DFT results

TaCo3B2 (space group P6/mmm, #191) by DFT (LDA) → volume per atom 9.4 Å³/atom
Ag3AuCd2O8 (space group P-1, #2), -2.4% biaxial strain in the (010) plane by DFT-PBEsol → volume per atom 12.1 Å³/atom
Cu6Pb (space group R-3m, #166) by PET-MAD-S 1.6 (machine-learned potential) → volume per atom 14.0 Å³/atom
SrBi2O6 (space group P-31m, #162), at 5 GPa by DFT (r2SCAN) → volume per atom 15.2 Å³/atom; vs experimental value: SrBi2O6 (P-31m) at ambient pressure: volume = 15.77 Å³/atom (diffraction)